Calculated properties

We ran GGA-PBEsol on FeNi in Pm-3m and found that its magnetic moment is 1.74 μB per atom. Measurements on FeNi (alloy, Fm-3m) find a saturation moment per atom of 1.64 μB (magnetic induction).
When Mg3ZnO4 in P4/mmm ([001] axis strained by -3.6%, remaining dimensions unchanged) is calculated with GGA-PBE, the static dielectric constant is 12.7.
When RuNi2Al in Fm-3m is calculated with GGA-PBEsol, the magnetic moment is 0.27 μB per atom.
When Zr2Cr2Ni2Si5 in Ibam is calculated with GGA-PBE, the largest spin moment on one atom is 0.000 μB.
When CaMnFeP2 in I-4m2 (using the CaMnFeAs2 cell parameters) is calculated with GGA-PBEsol, the mean distance to the nearest neighbour is 2.417 Å and the mean distance from the P site to its 4 nearest neighbours is 2.221 Å.
We ran DFT-LDA on KMgSb in P4/nmm ((110)-plane biaxial strain: -4.5%) and found that its electron effective mass is 0.27 electron masses.
We ran r²SCAN+rVV10 on Mo2RhPtAl4 in R-3m (at 12 GPa) and found that its density of states within about 0.2 eV of the Fermi level is 0.995 states/eV per atom and its largest spin moment on one atom is 1.128 μB.
We ran optB88-vdW on IrAgGa6 in P-6m2 (at 4 gigapascals) and found that its theoretical band gap is 0.00 eV.
We ran GGA-PBEsol on CoCuTe4 in P21/c (+3% biaxial strain in the (001) plane) and found that its density of states within about 0.4 eV of the Fermi level is 0.441 states/eV per atom, its energy relative to the unstrained cell is 18.27 meV/atom and its mean in-plane stress, positive in tension is 4.385 GPa.
When Sr2HfSnO6 in P4/m is calculated with MACE-MPA-0 (machine-learned potential) (remark: without LO-TO splitting), the highest zone-center phonon is 722 cm⁻¹.
When Si3GeSn2 in Imm2 (+1% uniaxial deformation along [010]) is calculated with PET-OMat-S (machine-learned potential), the volume is 25.9 Å³ per atom.
We ran GGA-PBE on Sc2GaBi3 in P-6m2 and found that its volume is 28.9 Å³ per atom.
We ran GGA-PBE on MnNiAsBr in P3m1 (at 16 gigapascals) and found that its magnetic moment is 0.72 μB per atom.
When MoCrC2 in P6_3/mmc ((0001)-plane biaxial strain: -3%) is calculated with r2SCAN meta-GGA (remark: doubtful: the average over energy may be far from the value at the Fermi level itself, and can even change the other way), the density of states within about 0.2 eV of the Fermi level is 0.294 states/eV per atom.
When ScIn2AlO6 in R3 ((0001)-plane biaxial strain: +1.2%) is calculated with vdW-DF2, the theoretical smallest direct gap is 2.977 eV.
We ran PET-OMat-S (machine-learned potential) on In2NAs in P3m1 (-0.75% biaxial strain in the (0001) plane) and found that its volume is 22.1 Å³ per atom.